According to PBE, Si3Sn (space group P-4m2) ((001) in-plane biaxial strain of -1.6%) (remark: doubtful: the gap is so narrow that the bands may be crossed or inverted) has a theoretical direct gap E_g,dir of 0.549 eV. According to PBE, Mg5Te6Zn (space group P31m) has a m_h* (harmonic average over directions) of 0.411 m_e. According to PBE, InGaSe2 (space group I222) (-2% biaxial strain in the (001) plane) has a cell volume per atom of 26.1 Å3/atom. At the PBE level, orthorhombic TiNiSi (space group Pnma) shows a cell volume per atom of 13.2 Å3/atom. When it is measured, the volume is 13.19 Å³/atom (diffraction). At the PBEsol level, AlGaN2 (space group P3m1) (P3m1 chemical order, 33% hetero-pairs) shows a cell volume per atom of 10.9 Å3/atom. According to HSE03, Ge7Sn (space group P3m1) ((0001) in-plane biaxial strain of -1.5%) has a theoretical E_g of 0.00 eV. In experiments on Ge7Sn (alloy, Fd-3m), the band gap is 0.44 eV (film, 295 K, micro-photoluminescence peak of the direct band-edge emission). At the LDA level, MoO6W (space group P4mm) shows a theoretical E_g of 0.15 eV. According to PET-OMat-S (machine-learned potential), C4NbTa4V (space group C2/m) has a formation enthalpy of -0.59 eV/atom. At the PBE+D3 level, Hg4S2SeTe (space group P3m1) (P3m1 order with 40% unlike pairs) shows a theoretical E_g of 0.00 eV. According to LDA, GeS2Sn (space group P21/m) (remark: doubtful) has an average electron effective mass of 0.23 m_e. At the LDA level, SSeTe2Zn4 (space group Pm) (pressurized to 1.5 GPa) shows a cell volume per atom of 23.4 Å3/atom. According to r²SCAN+D3(BJ)-ATM, TaNbN2 (space group P-6m2) has a lowest q = 0 optical phonon frequency ν_opt (minus sign if imaginary) of 151.4 cm-1. According to MACE-MPA-0 (machine-learned potential), δ-MoN (space group P63mc) (+2% biaxial strain in the (0001) plane) has a strain energy per atom of 12.00 meV atom⁻¹ and a mean in-plane normal stress in the tension-positive convention of 9.244 GPa. At the PBE+D3(BJ) level, BiSb3Se4Te2 (space group Pm) ((001) in-plane biaxial strain of -3%) shows a cell volume per atom of 27.6 Å3/atom. At the LDA level, F6NiPt (space group R-3) ((0001) in-plane biaxial strain of +1.5%, no out-of-plane cell relaxation) shows a m_h* (harmonic average over directions) of 4.496 m_e, a largest single-site spin moment (m_max) of 1.538 μB, a strain energy per atom of 1.215 meV atom⁻¹ and a mean in-plane normal stress in the tension-positive convention of 1.583 GPa. According to PBE, Co3GeSi2Ti3 (space group P-62m) (ε_[1-100] = -1%, uniaxial) has a unit-cell parameter a of 6.003 angstrom, a cell parameter along the c axis of 3.788 angstrom, a calculated density of 6.271 g/cm3, a mean NN distance of 2.411 angstrom, a d_min(Ge–first shell) of 2.411 angstrom and a longest center-to-vertex distance in the Ge coordination polyhedron of 2.674 angstrom. At the r2SCAN level, Cd5HgTe6 (space group Cm) shows a m_h* (harmonic average over directions) of 0.165 m_e. According to PBEsol, Cd5S4Se (space group Imm2) has a formation enthalpy of -0.60 eV/atom. At the rev-vdW-DF2 level, HfPtS2Se2 (space group P3m1) (remark: without LO-TO splitting) shows a top zone-centre optical mode of 313 cm-1. According to r2SCAN, MnFePt6 (space group P4/mmm) has a density of states N(E) averaged over approximately E_F ± 0.2 eV of 0.637 states/eV per atom, a degree of spin polarisation around E_F of 8.65 % and a largest single-site spin moment (m_max) of 4.087 μB. According to PBE, EuPbS2 (space group R-3m) has a magnetization M of 1.75 μB/atom. According to WC, Cu2GaS4Tl (space group I-4) has a theoretical E_g of 0.00 eV. At the LDA level, a sheet of NbSe2 (-0.75% biaxial strain in its plane) shows a density of states N(E) averaged over approximately E_F ± 0.2 eV of 0.897 states/eV per atom, a strain energy per atom of 1.462 meV atom⁻¹ and an avg. in-plane σ_2D (tension > 0) of -0.954 N/m. According to PBE+D3(BJ), GaHg4O8V (space group F222) has a formation enthalpy of -1.09 eV/atom.